DFT results

Hf₂NiCu₃AlGa (P3m1), (0001) plane strained biaxially by +1.5% | PET-OMat-S (machine-learned potential) | energy relative to the unstrained cell: 5.346 meV/atom | mean in-plane stress, positive in tension: 3.769 GPa
Cu3AgNb4O12 (P1), at 7.5 GPa | r2SCAN | hole mass (harmonic mean over directions): 2.465 m_e
Au | PBEsol | calculated band gap: 0.0 eV [expt.: band gap = 0 eV (a metal, no gap)]
MgZr₂Pt₉ (P4/mmm) | r2SCAN | volume: 16 Å³ per atom
HfSeBr2 (R3m) | LDA (remark: doubtful: it relaxed to a cell whose proportions differ from the given one's by over 8%) | formation energy: -1.0 eV per atom
Sc₃CuZn₂CdSi₂ (Amm2) | PBEsol | density of states within about 0.2 eV of the Fermi level: 0.304 states/eV per atom
TiTe₃ (P4/mmm), (110) plane strained biaxially by -2% | HSE06 | density of states within about 0.2 eV of the Fermi level: 0.277 states/eV per atom | spin polarisation near the Fermi level: 14.86 % | largest spin moment on one atom: 1.631 μB
Lu2Si2O7 (Fd-3m), on the lattice of Sc2Si2O7 | B3LYP | calculated smallest direct gap: 7.668 eV [expt.: unstrained Lu2Si2O7 (C2/m): optical gap = 7.15 eV (10 K, exciton peak in synchrotron VUV luminescence excitation)]